Computed values

Experimentally, unstrained AlSb (F-43m) has a highest zone-centre phonon of 319 cm⁻¹ (infrared reststrahlen reflectivity). Within RPBE+D3, wurtzite aluminium antimonide [P6$_3$mc] (uniaxial strain ε = -2.25% along [0001]) (remark: without LO-TO splitting) is found to have a highest phonon wavenumber at q = 0 (without LO–TO splitting) of 330 cm^-1.
Within MACE-MPA-0 (machine-learned potential), MgB$_2$Ge$_2$ [Pnnm] (remark: without LO-TO splitting) is found to have a highest phonon wavenumber at q = 0 (without LO–TO splitting) of 604 cm^-1.
When unstrained BaZrO3 (cubic perovskite, Pm-3m) is measured, the highest zone-centre phonon is 516 cm⁻¹ (single crystal, infrared reflectivity with Kramers-Kronig analysis). Within PBE, cubic BaZrO3 [Pm-3m] (-0.8% biaxial strain in the (110) plane) (remark: without LO-TO splitting) is found to have a highest phonon wavenumber at q = 0 (without LO–TO splitting) of 493 cm^-1.
As measured, ScF3 (Pm-3m) has a highest zone-centre phonon of 520 cm⁻¹ (powder, infrared absorption band). ReO3-type scandium(III) fluoride was studied in PBE (remark: without LO-TO splitting), where its highest phonon wavenumber at q = 0 (without LO–TO splitting) equals 432 cm^-1.
ordered In$_{0.5}$Al$_{1.5}$O$_3$ [Cm] was studied in SevenNet-l3i5 (machine-learned potential) (remark: without LO-TO splitting), where its highest phonon wavenumber at q = 0 (without LO–TO splitting) equals 816 cm^-1.
InGaN2 [P-4m2] was studied in r²SCAN+D4 (remark: without LO-TO splitting), where its highest phonon wavenumber at q = 0 (without LO–TO splitting) equals 637 cm^-1.
ordered W$_{0.5}$Mo$_{0.5}$O$_3$ [P4mm] (at 4.5 gigapascals) was studied in PBE (remark: without LO-TO splitting), where its highest phonon wavenumber at q = 0 (without LO–TO splitting) equals 1016 cm^-1.
Within PBEsol, GeSiSb$_2$O [Cc] (remark: without LO-TO splitting) is found to have a highest phonon wavenumber at q = 0 (without LO–TO splitting) of 793 cm^-1.
Measurements on GaAs (P63mc) find a highest zone-centre phonon of 267 cm⁻¹ (nanostructure, Raman scattering at room temperature). GaAs (gallium monoarsenide) [P6$_3$mc] (same cell size and shape as GaP) was studied in PBEsol (remark: without LO-TO splitting), where its highest phonon wavenumber at q = 0 (without LO–TO splitting) equals 303 cm^-1.
ScYN2 [P3m1] (on the lattice of ScInN2) was studied in PBEsol (remark: without LO-TO splitting), where its highest phonon wavenumber at q = 0 (without LO–TO splitting) equals 592 cm^-1.
Within PET-OMat-S (machine-learned potential), BaSrHf2O6 [P4/mmm] (at 3 GPa) (remark: without LO-TO splitting) is found to have a highest phonon wavenumber at q = 0 (without LO–TO splitting) of 776 cm^-1.
Within r2SCAN, CeRu2Si2 [I4/mmm] (-1.5% biaxial strain in the (001) plane, other dimensions held) (remark: without LO-TO splitting) is found to have a highest phonon wavenumber at q = 0 (without LO–TO splitting) of 411 cm^-1.
Within PBEsol, Sr2PbTiO6 [P4/mmm] (remark: without LO-TO splitting) is found to have a highest phonon wavenumber at q = 0 (without LO–TO splitting) of 773 cm^-1.
Within PET-OMAD-S+D3(BJ) (machine-learned potential), HgZn$_5$Se$_3$Te$_3$ [P3m1] (remark: without LO-TO splitting) is found to have a highest phonon wavenumber at q = 0 (without LO–TO splitting) of 238 cm^-1.
anti-La2O3-type Mg$_3$Sb$_2$ was studied in PBEsol+D3(BJ) (remark: without LO-TO splitting), where its highest phonon wavenumber at q = 0 (without LO–TO splitting) equals 260 cm^-1.
SnSi3 [R3m] was studied in GFN1-xTB (tight binding) (remark: without LO-TO splitting), where its highest phonon wavenumber at q = 0 (without LO–TO splitting) equals 458 cm^-1.
ordered GaP$_{0.8}$As$_{0.2}$ [I$\bar{4}$m2] was studied in SevenNet-0 (machine-learned potential) (remark: without LO-TO splitting), where its highest phonon wavenumber at q = 0 (without LO–TO splitting) equals 326 cm^-1.
CuAu-ordered Ga$_{0.5}$In$_{0.5}$Sb (at 1.5 gigapascals) was studied in LDA (remark: without LO-TO splitting), where its highest phonon wavenumber at q = 0 (without LO–TO splitting) equals 215 cm^-1.
CuPt-ordered InP$_{0.5}$As$_{0.5}$ (uniaxial strain ε = +0.5% along [0001]) was studied in LDA (remark: without LO-TO splitting), where its highest phonon wavenumber at q = 0 (without LO–TO splitting) equals 309 cm^-1.
Within PBEsol, Na$_2$TaBiO$_6$ [Fm$\bar{3}$m] (at 12 gigapascals) (remark: without LO-TO splitting) is found to have a highest phonon wavenumber at q = 0 (without LO–TO splitting) of 977 cm^-1.
Sr$_2$PH [P4/mmm] was studied in PBE (remark: without LO-TO splitting), where its highest phonon wavenumber at q = 0 (without LO–TO splitting) equals 832 cm^-1.
When unstrained Te (trigonal, P3121) is measured, the highest zone-centre phonon is 140 cm⁻¹ (300 K, Raman scattering). t-tellurium (under biaxial strain of -1.6% in the (0001) plane) was studied in rev-vdW-DF2 (remark: without LO-TO splitting), where its highest phonon wavenumber at q = 0 (without LO–TO splitting) equals 123 cm^-1.
rhombohedral GaLaO$_3$ [R$\bar{3}$c] was studied in r2SCAN (remark: without LO-TO splitting), where its highest phonon wavenumber at q = 0 (without LO–TO splitting) equals 719 cm^-1.
Within r²SCAN+D4, Cu2AlGaS4 [I-4] (-3% biaxial strain in the (001) plane) (remark: without LO-TO splitting) is found to have a highest phonon wavenumber at q = 0 (without LO–TO splitting) of 465 cm^-1.